DFT results

compound  space group  case  method  result  lab value
TaNbO5  P2_1/m  -  DFT-PBEsol  formation energy -2.8 eV per atom  -
TiHf2O6  C222  +3.6% shear strain between [100] and [010]  DFT-PBEsol  theoretical band gap 4.3 eV  -
ScInAlN3  P3m1  shear strain of +3.6% between the [1-100] and [0001] directions  DFT-PBE  theoretical band gap 0.9 eV  -
TaCo  Pm-3m  -  DFT-PBEsol  net magnetic moment 0.0 μB per atom  -
O3-NaScO2  -  (0001) in-plane biaxial strain of +3%, no out-of-plane cell relaxation  DFT-PBE  energy relative to the unstrained cell 20.30 meV/atom; mean in-plane stress, positive in tension 8.723 GPa  -
ordered Hf0.5Zr0.5In3  I4mm  -  RPBE  density of states within about 0.2 eV of the Fermi level 0.275 states/eV per atom  -
ordered GaSe0.5S0.5  P-6m2  external pressure of 3 GPa  PBE+D3(BJ)  volume 21 Å³ per atom  -
Nb4CN2  I4/mmm  +1.5% biaxial strain in the (001) plane, other dimensions held  DFT-r2SCAN  density of states within about 0.2 eV of the Fermi level 0.446 states/eV per atom; energy relative to the unstrained cell 11.21 meV/atom; mean in-plane stress, positive in tension 9.628 GPa  -
Ta3W2C5  R-3m  (0001) in-plane biaxial strain of +3%  DFT-PBEsol  theoretical band gap 0.0 eV  -
Ga2ScN3  P3m1  -  DFT-PBEsol  static dielectric constant 12  -
ZrCuSiAs  P4/nmm  -2% biaxial strain in the (001) plane  DFT-r2SCAN  density of states within about 0.2 eV of the Fermi level 0.165 states/eV per atom; energy relative to the unstrained cell 10.95 meV/atom; mean in-plane stress, positive in tension -5.497 GPa  -
Sb2SeTe2  -  2D form, +1% equibiaxial in-plane strain  revPBE  energy relative to the unstrained cell 1.030 meV/atom; mean in-plane stress, positive in tension 0.744 N/m  -
hexagonal close-packed Mg  -  uniaxial strain ε = +2.25% along [11-20]  PBE+D2  volume 21 Å³ per atom  unstrained Mg (P63/mmc): volume 23.24 Å³/atom (diffraction)
ordered Hf0.6Ti0.4N  R-3m  uniaxial strain ε = -2% along [0001]  DFT-PBE  density of states within about 0.2 eV of the Fermi level 0.345 states/eV per atom; energy relative to the unstrained cell 4.602 meV/atom; uniaxial stress, positive in tension -6.722 GPa  -
ordered Si0.5Ge0.25Sn0.25  P-4m2  (001) in-plane biaxial strain of +0.75%  DFT-PBE  strain normal to the (001) plane -0.575 %  -
LaZn2InAs  P4/nmm  -  PET-OMat-S (machine-learned potential)  volume 22 Å³ per atom  -
Ni3CuIn2  P-6m2  at 6 GPa  DFT-PBEsol  density of states within about 0.2 eV of the Fermi level 0.502 states/eV per atom  -
Fe4N  Pm-3m  -  PET-OMat-S (machine-learned potential)  volume 11 Å³ per atom  Fe4N (P-43m): volume 10.89 Å³/atom (diffraction)
ordered Mo0.25W0.75  Fm-3m  (001) in-plane biaxial strain of +2%  optB88-vdW  energy relative to the unstrained cell 20.74 meV/atom; mean in-plane stress, positive in tension 10.14 GPa  -
CuPt-ordered InSb0.5As0.5  -  -  DFT-PBEsol  volume 31 Å³ per atom  -
GeBi2Te4  -  2D form, +2% uniaxial strain along the shortest lattice vector, other dimensions fixed  GLLB-SC  mean electron effective mass 0.13 electron masses  -
zinc-blende Sn0.5Ge0.5  -  -  PET-OMAD-S (machine-learned potential)  energy relative to the Cm structure -43.51 meV/atom  -
ordered Al0.5Ga0.5P0.5As0.5  Pmc2_1  shear strain of +2.4% between the [001] and [010] directions  DFT-PBEsol  theoretical band gap 1.0 eV  -
hcp Cu  P6_3/mmc  -  PBE+D3(BJ)  density of states within about 0.2 eV of the Fermi level 0.307 states/eV per atom; mean Fermi velocity 10.62 10⁵ m/s  -